DFT results

According to r2SCAN+rVV10, tristrontium dibismuthide (space group R-3c, #167) has a cell volume per atom of 45.5 A^3/atom.

At the DFT-r2SCAN level, Sn3AlBa (space group Cmcm, #63) shows a cell volume per atom of 29.8 A^3/atom.

At the DFT-r2SCAN level, CdPt5Sb (space group P4/mmm, #123) shows a cell volume per atom of 17.4 A^3/atom.

At the DFT-r2SCAN level, Bi2AcO4At (space group P4/mmm, #123) shows a cell volume per atom of 20.8 A^3/atom.

According to r2SCAN+rVV10, ScYBrCl2 (space group C2/m, #12) has a cell volume per atom of 26.9 A^3/atom.

According to DFT-r2SCAN, YPt2Si (space group Pnma) has a cell volume per atom of 17.4 A^3/atom.

At the r2SCAN+U level, V2FeK3O8 (space group P-3m1, #164) shows a cell volume per atom of 14.6 A^3/atom.

According to r2SCAN+U+rVV10, MoBrCl3 (space group P-1, #2) has a cell volume per atom of 25.8 A^3/atom.

According to DFT-r2SCAN, Pd3IrB2 (space group Pm, #6) has a cell volume per atom of 12.7 A^3/atom.

At the DFT-r2SCAN level, AgSc6Te2 (space group Pnma, #62) shows a cell volume per atom of 23.6 A^3/atom. When it is measured, the volume is 23.34 Å³/atom (diffraction).

At the DFT-r2SCAN level, Au5Y4Ca (space group P4/mmm, #123) shows a cell volume per atom of 23.2 A^3/atom.

At the DFT-r2SCAN level, Sc2Na3SbSe6 (space group C2/m, #12) shows a cell volume per atom of 24.0 A^3/atom.

According to DFT-r2SCAN, Zr4As3P (space group R-3m, #166) has a cell volume per atom of 19.9 A^3/atom.

At the DFT-r2SCAN level, ReWScBa4O12 (space group R3m, #160) shows a cell volume per atom of 14.1 A^3/atom.

At the DFT-r2SCAN level, AgMnHf2 (space group P4/mmm, #123) shows a cell volume per atom of 17.6 A^3/atom.

According to DFT-r2SCAN, Mo3Ta2Ti2 (space group C2/m, #12) has a cell volume per atom of 16.5 A^3/atom.